DFT results

B3PW91 run on Ga3In2As4Sb in I-4m2, No. 119 finished: theoretical smallest direct gap = 0.634 eV
DFT (PBEsol) run on AuVTi2 in P4/mmm, No. 123 (remark: without LO-TO splitting) finished: highest optical phonon frequency at Γ = 277 cm-1
B1WC run on MoSTe in R3m, No. 160, +1% biaxial strain parallel to (0001) finished: theoretical smallest direct gap = 2.040 eV
DFT (PBEsol) run on Mg2SrH6 in P4/mmm, No. 123 finished: mean atomic volume = 13 A^3/atom
MS-PBEl run on V3Ti2CN4 in P-6m2, No. 187, with the lattice vectors of Ti2Nb3CN4 finished: net spin moment = 0.1 μ_B/atom
r2SCAN meta-GGA run on In6P4SbAs in Cm, No. 8 (remark: without LO-TO splitting) finished: highest optical phonon frequency at Γ = 321 cm-1
DFT (PBEsol) run on TiWAl in Fmm2 finished: Debye characteristic temperature from elastic data = 375.8 K
HSE06 hybrid DFT run on VTaN2 in Cmc21, No. 36 finished: theoretical band-gap energy = 0.0 eV
BEEF-vdW run on Rh2Ba2Si3Ge3 in C2, No. 5, -1.5% axial strain in the [001] direction finished: density of states N(E) averaged over approximately E_F ± 0.2 eV = 0.432 states/eV per atom, strain energy = 1.683 meV atom⁻¹, uniaxial stress σ (positive in tension) = -1.629 GPa
HSE06 hybrid DFT run on Hg6SeTe5 in P3m1, No. 156, with the lattice vectors of Cd6SeTe5 finished: theoretical band-gap energy = 0.0 eV
PBEsol+D3 run on h-MgO in P63/mmc, No. 194, external pressure of 2 GPa finished: mean atomic volume = 11 A^3/atom [observed: MgO (Fm-3m) at ambient pressure: volume = 9.34 Å³/atom (diffraction)]
LAK run on B3PAsSb in P3m1, No. 156 finished: average electron effective mass = 0.32 m_e
HSE12 run on Mo2CSi in P63/mmc, No. 194, with the lattice vectors of Ti2CSi finished: lowest zone-center optical phonon frequency (negative if imaginary) = 56.93 cm-1
DFT (PBEsol) run on YNa2SbSe4 in P2/m, No. 10 finished: lowest zone-center optical phonon frequency (negative if imaginary) = 57.47 cm-1, orientationally averaged electronic relative permittivity ε_r,∞ = 8.553, long-wavelength refractive index n_∞ averaged over polarisation directions = 2.925
DFT-LDA run on RhBaGeSi2 in I4mm, No. 107 finished: density of states N(E) averaged over approximately E_F ± 0.2 eV = 0.412 states/eV per atom
r2SCAN meta-GGA run on AlO in Immm, No. 71 finished: lowest zone-center optical phonon frequency (negative if imaginary) = 338.3 cm-1, mean κ_lat (T = 300 K) = 49.64 W/mK, average lattice thermal conductivity of the isotopically pure crystal at 300 K = 49.67 W/mK
TM run on Al2LaScSi2 in P-3m1, No. 164 finished: mean atomic volume = 20 A^3/atom
PBEsol+D3(BJ) run on CaKCsH4 in I4mm, No. 107 finished: formation energy from the elements = -0.4 eV/atom
r2SCAN meta-GGA run on HfTiSi2O8 in C222, -0.75% uniaxial strain along [010] finished: length of lattice vector a = 5.178 Å, b-axis length = 9.467 Å, lattice parameter c = 5.184 Å, theoretical density = 5.364 g cm⁻³, mean nearest-neighbour distance = 1.809 Å, shortest bond length from Hf to its first coordination sphere = 1.995 Å
r²SCAN-L run on GaRuZn in Cmcm, No. 63 finished: theoretical band-gap energy = 0.0 eV
r2SCAN meta-GGA run on TiGe in Pnma, No. 62, with the lattice vectors of TiSi (remark: doubtful) finished: electron-phonon interaction constant lambda = 0.095, electronic mean free path ℓ at 300 K = 19.75 nm
HSE06 hybrid DFT run on AuZr2Hf in P4/mmm, No. 123 (remark: without LO-TO splitting) finished: highest optical phonon frequency at Γ = 170 cm-1
WC run on CdAgPO4 in I-4, No. 82 finished: formation energy from the elements = -1.5 eV/atom
WC run on kesterite-type SnZnCu2S4, +3% axial strain in the [001] direction (remark: without LO-TO splitting) finished: highest optical phonon frequency at Γ = 337 cm-1 [observed: unstrained SnZnCu2S4 (I-4): highest zone-centre phonon = 352 cm⁻¹ (single crystal, polarised Raman scattering)]
HSE06 hybrid DFT run on ordered In0.5Ga0.5S in P21/m, No. 11, +2.4% biaxial strain parallel to (010) finished: lowest zone-center optical phonon frequency (negative if imaginary) = 36.55 cm-1
vdW-DF run on CsRb2Ir3S6 in Cm, -1% biaxial strain in the (001) plane finished: theoretical smallest direct gap = 1.478 eV
r2SCAN meta-GGA run on KBSiS4 in I-4, No. 82 (remark: doubtful) finished: m_h* (harmonic average over directions) = 1.349 m_e
PET-OMAD-S (machine-learned potential) run on ScAgS2 in P-421m finished: formation energy from the elements = -1.3 eV/atom
optPBE-vdW run on NaK2RbBr4 in P2/m, No. 10, -1.5% biaxial strain parallel to (001) finished: theoretical smallest direct gap = 4.111 eV
LAK run on SnPt2 in I4/mmm, No. 139 finished: density of states N(E) averaged over approximately E_F ± 0.2 eV = 0.343 states/eV per atom, Fermi velocity averaged over the Fermi surface = 10.64 10⁵ m/s
r2SCAN meta-GGA run on Ga2AgAu2Y in P-3m1, No. 164 finished: length of lattice vector a = 4.458 Å, lattice parameter c = 6.634 Å, theoretical density = 10.62 g cm⁻³, mean nearest-neighbour distance = 2.728 Å
optB86b-vdW+U run on Fe4LaCa3C4 in I4mm, No. 107 finished: density of states N(E) averaged over approximately E_F ± 0.4 eV = 0.778 states/eV per atom